| Compound | Space group | Case | Theory | Heat of formation [eV per atom] | measured |
|---|---|---|---|---|---|
| Rh₀.₂₅Pt₀.₇₅ | Fm3̄m | disordered solid solution | DFT-r2SCAN | 0.0 | - |
| 12R-plumbous iodide | - | - | r²SCAN+rVV10 | -0.7 | PbI2 (P-3m1): formation enthalpy = -175.5 kJ/mol (standard enthalpy quoted from a thermochemical table) |
| MgP2O6 | C2/c | - | DFT-r2SCAN | -2.6 | - |
| NbPtBe | Pnma | - | DFT-r2SCAN | -0.7 | - |
| Ti₂In₀.₂₅Al₀.₇₅N | P6₃/mmc | disordered solid solution | DFT-r2SCAN | -1.3 | - |
| Y(NO3)3 | P21/c | - | r²SCAN+rVV10 | -1.1 | - |
| Sr₂V₀.₂₆₇Fe₀.₇₃₃O₄ | I4/mmm | disordered solid solution | r²SCAN+U | -2.7 | - |
| La₂Cu₂O₅ | Pbam | - | DFT-r2SCAN | -2.4 | - |